1. NbCoGa2 (P4/mmm), -3% uniaxial strain along [100]: HSE12s net magnetic moment 0.39 μB per atom
2. MnAlF5 (Immm): PBEsol+U+SOC net magnetic moment 0.71 μB per atom
3. AlNi2Mn (Fm-3m, no. 225): HISS net magnetic moment 1.50 μB per atom
4. ErRbTe2 (R-3m, no. 166): LDA net magnetic moment 0.70 μB per atom
5. GaZnCo6Ge4 (P6/mmm, no. 191): PBEsol+SOC net magnetic moment 0.07 μB per atom
6. FeCo2Si (Fm-3m, no. 225): v2-sregTM net magnetic moment 1.44 μB per atom [measured: saturation moment per atom 1.492 μB (L2_1 Heusler, 5 K, SQUID magnetometry)]
7. Zn3Pt6Mo2Cr (Cmmm, no. 65): WC (remark: not the ground state) net magnetic moment 0.25 μB per atom
8. L12 Pd3Cr (Pm-3m, no. 221), [110]–[001] shear strain: +6.75%: r2SCAN+rVV10 (remark: not the ground state) net magnetic moment 0.79 μB per atom
9. CoZn (Pm-3m): r²SCAN (remark: doubtful) net magnetic moment 0.54 μB per atom
10. Ga3AlFe2 (C2, no. 5): PBEsol+SOC net magnetic moment 0.33 μB per atom
11. FeCoB2 (Amm2, no. 38): PBEsol+SOC net magnetic moment 0.21 μB per atom
12. WVTi2 (Fm-3m, no. 225): HSE06 net magnetic moment 0.86 μB per atom
13. AuCo2MnN (P4/mmm, no. 123), at the lattice parameters of MnCo2CuN: GGA-PBEsol net magnetic moment 0.95 μB per atom
14. PtCoF6 (R-3, no. 148), at 3 gigapascals: HSE06 net magnetic moment 0.38 μB per atom
15. PdPtFe2 (P4/mmm, no. 123), biaxially strained by +2.4% in the (001) plane, cell otherwise fixed: HISS (remark: doubtful: it relaxed to a cell whose proportions differ from the given one's by over 8%) net magnetic moment 1.89 μB per atom
16. MnZr3O (Pm-3m, no. 221): LDA net magnetic moment 0.53 μB per atom
17. Co3Pt2 (R-3m, no. 166): GGA-PBEsol net magnetic moment 1.18 μB per atom
18. ZnCoZrSc (P4mm, no. 99): mBEEF net magnetic moment 0.19 μB per atom
19. NaPVO4 (I-4, no. 82): HSE06 net magnetic moment 0.43 μB per atom
20. FeScO3 (Amm2, no. 38), at the lattice parameters of TiFeO3: HSE06 net magnetic moment 1.00 μB per atom
21. MnZn3N (P4/mmm): r²SCAN net magnetic moment 0.67 μB per atom
22. Al6NiFe2Mn3 (Cmmm, no. 65): HSE06 (remark: doubtful: it relaxed to a cell whose proportions differ from the given one's by over 8%) net magnetic moment 1.38 μB per atom
23. RuLaBa2O6 (P-1, no. 2), at 8 gigapascals: GGA-PBEsol (remark: not the ground state) net magnetic moment 0.30 μB per atom
24. AlTiO3 (R-3, no. 148), at the lattice parameters of TiRuO3: r²SCAN net magnetic moment 0.20 μB per atom